SO3 in P21/c
functional: HSE06+D3(BJ)
mean atomic volume: 13 Å³ per atom
experiment: volume 13.78 Å³/atom (diffraction)

ordered Sc0.5Al0.5N in Pmm2, #25
functional: HISS
theoretical smallest direct gap: 2.592 eV

MoCo2 in Cmcm
functional: MACE-MPA-0 (machine-learned potential)
lowest zone-center optical phonon frequency (negative if imaginary): 96.74 cm^-1

VTi7C4 in R3m, #160
functional: optB88-vdW
mean atomic volume: 13 Å³ per atom

TiCoGe in P-62m
functional: DFT (LDA)
near-EF spin polarization: 6.65 %
highest spin moment of any atom: 0.169 Bohr magnetons

Al3P2As in P3m1, #156
functional: DFT (PBEsol)
lowest zone-center optical phonon frequency (negative if imaginary): 75.11 cm^-1
ε∞ (isotropic average): 8.729
polarization-averaged long-wavelength refractive index: 2.954
birefringence Δn (ne − no): -0.001

CsI2 in C2/m, #12, -1% biaxial strain parallel to (100)
functional: DFT (LDA)
theoretical smallest direct gap: 1.598 eV

CsRbH4N2 in Pm, +3% biaxial strain in the (001) plane
functional: hybrid DFT (HSE06)
theoretical band-gap energy: 3.2 eV

Si5C3 in I-42m, #121, under uniaxial strain of -1.5% in the [001] direction
functional: hybrid DFT (HSE06)
theoretical band-gap energy: 0.9 eV

InGa2PAs2 in Cm
functional: DFT (PBEsol)
theoretical smallest direct gap: 0.333 eV

Zn2NiCo3Sc6 in I4mm, #107
functional: N12
density of states within about 0.4 eV of the Fermi energy: 0.673 states/eV per atom
near-EF spin polarization: 2.40 %
highest spin moment of any atom: 0.377 Bohr magnetons
ΔE_mix vs. P4/mmm Sc3Co2Zn and P4/mmm Sc3Ni2Zn: 2.632 meV per atom

AlCuLaSi2 in I4mm, #107
functional: r2SCAN+D3(BJ)-ATM
density of states within about 0.2 eV of the Fermi energy: 0.219 states/eV per atom